## Mn₂SbTe₅V, free-standing 2D crystal
DFT-PBEsol results
magnetic moment: 1.26 Bohr magnetons per atom

## beta-iron monoboride
DFT (LDA) results
magnetic moment: 0.54 Bohr magnetons per atom
expt.: saturation moment per atom 0.56 μB (extrapolated to 0 K)

## orthorhombic titanium ruthenium oxide (TiRuO₄) (space group Cmmm), biaxially strained by -1.5% in the (100) plane
DFT-PBE results
magnetic moment: 0.21 Bohr magnetons per atom

## La2FeScO6 (space group R-3)
DFT-r2SCAN results
magnetic moment: 0.50 Bohr magnetons per atom

## Fe3Ni2 (space group C2/m), +1.2% biaxial strain in the (100) plane
DFT-PBEsol results
magnetic moment: 1.76 Bohr magnetons per atom
expt.: unstrained Fe0.6Ni0.4 (alloy, Fm-3m): saturation moment per atom 1.78 μB (magnetisation)

## cubic Hf-Ru-Co-Ni compound HfRuCoNi (space group F4̄3m)
PBE+rVV10L results
magnetic moment: 0.65 Bohr magnetons per atom

## TiGa2AlP4 (space group Pm)
DFT (LDA) results
magnetic moment: 0.00 Bohr magnetons per atom

## rhombohedral titanium vanadium oxide (TiVO₃) (space group R3̄)
DFT-PBE results
remark: not the ground state
magnetic moment: 0.26 Bohr magnetons per atom

## CoZnVO4 (space group P4122)
DFT-r2SCAN results
magnetic moment: 0.00 Bohr magnetons per atom

## rhombohedral CoAl (cobalt monoaluminide) (space group R3̄m)
LDA (VWN) results
magnetic moment: 0.61 Bohr magnetons per atom

## rhombohedral CHfSiV (space group R3m)
revTPSS results
magnetic moment: 0.14 Bohr magnetons per atom

## MnZn (space group Pm-3m)
DFT-PBEsol results
magnetic moment: 1.39 Bohr magnetons per atom

## tetragonal Mn-Fe compound MnFe₄ (space group I4/mmm)
DFT-PBEsol results
remark: doubtful
magnetic moment: 1.38 Bohr magnetons per atom

## orthorhombic Co-Pt-Ni compound CoPt₂Ni (space group Cmmm), biaxially strained by -1% in the (010) plane
DFT-PBEsol results
magnetic moment: 0.85 Bohr magnetons per atom

## cubic rubidium silver manganese fluoride (Rb₂AgMnF₆) (space group Fm3̄m), +0.8% uniaxial strain parallel to [111]
DFT-PBEsol results
magnetic moment: 0.40 Bohr magnetons per atom

## MoMn3O8 (space group P2/m), +2% biaxial strain in the (001) plane
DFT-PBE results
magnetic moment: 0.29 Bohr magnetons per atom